Compound, Space group, System, lab value, Method, Result
double perovskite Ba2FeMoO6, Fm-3m, -, "ordered moment = 4.1 μB (for Fe, 10 K, neutron powder diffraction)", DFT-PBEsol, "near-Fermi-level density of states (DOS, window half-width ≈ 0.2 eV) 0.191 states/eV per atom; spin polarisation in the vicinity of the Fermi level -100 %; maximum local spin moment 3.693 Bohr magnetons"
Cu3PTe4, I-42m, -, -, DFT-PBEsol, "near-Fermi-level density of states (DOS, window half-width ≈ 0.2 eV) 0.215 states/eV per atom"
YTiO3, P63/mmc, -, "YTiO3 (Pnma): ordered moment = 0.753 μB (for Ti, the component along the 7.6 Å axis, at 2 K, by neutron diffraction, on a powder)", DFT-PBEsol, "near-Fermi-level density of states (DOS, window half-width ≈ 0.2 eV) 0.487 states/eV per atom; spin polarisation in the vicinity of the Fermi level 44.28 %; maximum local spin moment 0.183 Bohr magnetons"
dihafnium nitride, P42/mnm, [001] axis strained uniaxially by +3%, -, DFT-r2SCAN, "near-Fermi-level density of states (DOS, window half-width ≈ 0.2 eV) 0.422 states/eV per atom"
ZrW2, Fd-3m, -, -, PW91, "near-Fermi-level density of states (DOS, window half-width ≈ 0.2 eV) 0.475 states/eV per atom"
Cu2PdSn, F-43m, constrained to the Cu2NiSn lattice, -, DFT-r2SCAN, "near-Fermi-level density of states (DOS, window half-width ≈ 0.2 eV) 0.271 states/eV per atom; average Fermi velocity 11.90 10⁵ m/s"
Cd2AsI, R-3m, +1% biaxial strain in the (10-10) plane, -, DFT-PBEsol, "near-Fermi-level density of states (DOS, window half-width ≈ 0.2 eV) 0.235 states/eV per atom; average Fermi velocity 6.393 10⁵ m/s; strain energy 0.954 meV per atom; mean biaxial stress (tension positive) 0.693 GPa"
NbMo2CN2, P-6m2, -, -, DFT (LDA), "near-Fermi-level density of states (DOS, window half-width ≈ 0.2 eV) 0.287 states/eV per atom"